Computed values

DFT-r2SCAN predicts that Mn substituting for Co in Co2Pt3 (I4/mmm) (1 in 10) has an average DOS within approximately ±0.4 eV of the Fermi level of 0.765 states/eV per atom, a DOS spin polarization near EF of -49.66 %, a M_tot per cell of 27.61 μB and a maximum site-projected spin moment of 3.808 μB.
DFT-r2SCAN gives the (110) face of IrRhSiZn (F4̄3m, No. 216) (10.4 Å film) an average DOS within approximately ±0.2 eV of the Fermi level of 0.362 states/eV per atom.
r²SCAN+rVV10 gives the (101̄0) face of Cu₃Pt₃Ti₂ (R32, No. 155) (8.1 Å film) a workfunction of 4.57 eV.
DFT-PBEsol predicts that AsBi₆Sb₃Se₄ (P1, No. 1) has a V/N of 30.3 A^3/atom.
r²SCAN+SOC predicts that the (110) face of AgScZn₂ (Fm3̄m, No. 225) (13.5 Å film) (remark: doubtful: it includes the strain energy of another functional's geometry) has a surface energy γ of 1.28 J/m^2.
DFT-PBEsol predicts that a substitutional Ba impurity at the La site (Ba_La) in AgLa₂Rh₄Sb₃ (P4̄m2, No. 115) (1 in 8) has an average DOS within approximately ±0.4 eV of the Fermi level of 0.630 states/eV per atom.
PET-OMat-S (machine-learned potential) gives the (10-10) surface of Ta4Nb5 (P-3m1) (12.0 Å film) a surface energy γ of 2.24 J/m^2.
v2-sregTM predicts that the (010) face of Au₃Pd₂Sn₂ (C2/m, No. 12) (5.2 Å film) has an average DOS within approximately ±0.2 eV of the Fermi level of 0.449 states/eV per atom.
DFT (LDA) gives a substitutional Al impurity at the Ge site (Al_Ge) (site 2 of 2) in Ge₂La₅Te (Fmmm, No. 69) (1 in 8) (remark: doubtful: it includes the strain energy of another functional's geometry) a substitutional energy of 1.18 eV.
HSE12+SOC predicts that the (010) face of Ag₃AuS₂ (Ibam, No. 72) (12.7 Å film) has a calculated band gap of 2.38 eV.
DFT-r2SCAN predicts that neutral Sc on the In site (Sc_In) (10-fold site) in Co₂In₄Sc₃ (P6̄, No. 174) (27-atom cell) has an average DOS within approximately ±0.4 eV of the Fermi level of 0.509 states/eV per atom, a DOS spin polarization near EF of -8.71 %, a M_tot per cell of 1.595 μB and a maximum site-projected spin moment of 1.070 μB.
DFT-r2SCAN predicts that a substitutional Mo impurity at the Ti site (Mo_Ti) (site 1 of 3) in CoCu₃Ti₄ (P4mm, No. 99) (1 in 16) has a cell length a of 4.318 angstrom, a c lattice constant of 5.918 angstrom, an average of the 14 shortest interatomic distances from the doping site of 2.813 angstrom and a lattice volume change on a per-atom basis of -0.305 %.
r²SCAN+D3(BJ)-ATM gives Ca5Pd2 (C2/c) an average DOS within approximately ±0.4 eV of the Fermi level of 0.559 states/eV per atom.
DFT-r2SCAN predicts that the (111) face of BCo₆Sn₂ (Fm3̄m, No. 225) (17.2 Å film) has a mean distance to the closest neighbouring atom of 2.107 angstrom, a vertical distance between the film's topmost and bottommost nuclei of 16.07 angstrom and a shortest interatomic distance d_min of 1.937 angstrom.
DFT-HSE06 gives a substitutional Cd impurity at the Nb site (Cd_Nb) in rhombohedral perovskite KNbO₃ (1 in 7) a calculated max. energy gap near EF of 3.222 eV, a calculated electronic gap between occupied and empty levels of 0.766 eV, a M_tot per cell of 3 μB and a maximum site-projected spin moment of 0.651 μB.
DFT-r2SCAN gives the (110) face of Ba₂Pt₃ (Cmce, No. 64) (9.7 Å film) an average DOS within approximately ±0.2 eV of the Fermi level of 0.378 states/eV per atom.
DFT (LDA) predicts that the (100) surface of ZrBi (P4/nmm) (11.9 Å film) (remark: doubtful: it includes the strain energy of another functional's geometry) has a surface energy γ of 1.45 J/m^2.
vdW-DF-C09 gives a neutral Al-site vacancy (V_Al) (6-fold site) in Al₂O₃ (P6₃/mmc, No. 194) (40-atom cell) a M_tot per cell of 2.999 μB and a maximum site-projected spin moment of 0.459 μB.
r²SCAN+rVV10 gives the (101̄0) face of CoRh₅ (P3̄m1, No. 164) (9.2 Å film) an average DOS within approximately ±0.2 eV of the Fermi level of 1.375 states/eV per atom, a DOS spin polarization near EF of -11.99 % and a maximum site-projected spin moment of 2.217 μB.
DFT-r2SCAN predicts that a substitutional As impurity at the Ge site (As_Ge) in α-ThSi2-type Ge₂La (I4₁/amd, No. 141) (1 in 20) has a cell length a of 4.308 angstrom, a c lattice constant of 15.63 angstrom, an average of the 3 shortest interatomic distances from the doping site of 2.635 angstrom and a lattice volume change on a per-atom basis of 0.138 %.
DFT-HSE06 predicts that the (100) face of AsSU (I4/mmm, No. 139) (5.7 Å film) has a calculated band gap of 0.00 eV. As measured, bulk AsSU (P4/nmm) has a band gap of 0 eV (a metal, no gap).
DFT-HSE06 predicts that a substitutional Sc impurity at the Cu site (Sc_Cu) in Cu₂O₂Sr (I4₁/amd, No. 141) (1 in 12) has a calculated max. energy gap near EF of 1.669 eV and a calculated electronic gap between occupied and empty levels of 0.783 eV. In experiments on undoped Cu2O2Sr (I41/amd), the band gap is 3.3 eV (298 K).
SCAN+rVV10 predicts that O₃VY (Pnma, No. 62) has a maximum site-projected spin moment of 1.825 μB. When it is measured, the ordered moment is 1.72 μB (low-temperature perovskite phase (below 75 K), single crystal, for V, neutron diffraction magnetic refinement).
rVV10 predicts that ReS₃Se₃W₂ (Cm, No. 8) has a V/N of 19.8 A^3/atom.
DFT-PBEsol predicts that the (001) face of O₃PTl (P2₁/c, No. 14) (6.0 Å film) has a CBM depth below vacuum of 2.57 eV.
DFT-HSE06 predicts that CHf₃N₆Zr₄ (P1, No. 1) has an average DOS within approximately ±0.4 eV of the Fermi level of 0.252 states/eV per atom.
HSE12s gives the (110) face of Au₂Mg₃Pt (P4/mmm, No. 123) (6.7 Å film) an average DOS within approximately ±0.2 eV of the Fermi level of 0.297 states/eV per atom.
HISS gives the (112̄0) face of Al₂Ga₃P₄Sb (R3m, No. 160) (7.9 Å film) an ionization potential (IP) of 5.71 eV.
MACE-MPA-0+D3(BJ) (machine-learned potential) gives In₂SSe (Pmn2₁, No. 31) a V/N of 28.6 A^3/atom.
MS0 gives the (001) face of Pd₄Ti₄Zn (I4/mmm, No. 139) (7.6 Å film) a calculated band gap of 0.00 eV.
PBEsol+DMFT predicts that a (110) slab of GeNiTi (about 8 Å thick (on the ordered crystal's own axes), with Sn for the outermost Ge) has a highest long-lived on-site d-electron moment in the paramagnetic (PM) phase of 0.230 μB, a largest instantaneous d-shell magnetic moment of 1.626 μB and a m*/m_band of 1.184.
SG4 gives SnGe3Si3C (Pm) (remark: doubtful: it includes the strain energy of another functional's geometry) a formation energy from the elements of 0.28 eV/atom.